We ran r²SCAN on rhombohedral TaTiC2 (space group R-3m) and found that its volume is 10.6 Å³ per atom. When ε-TiH2 (space group I4/mmm) is calculated with GGA-PBEsol, the volume is 7.0 Å³ per atom. Experimentally, it has a volume of 7.25 Å³/atom (diffraction).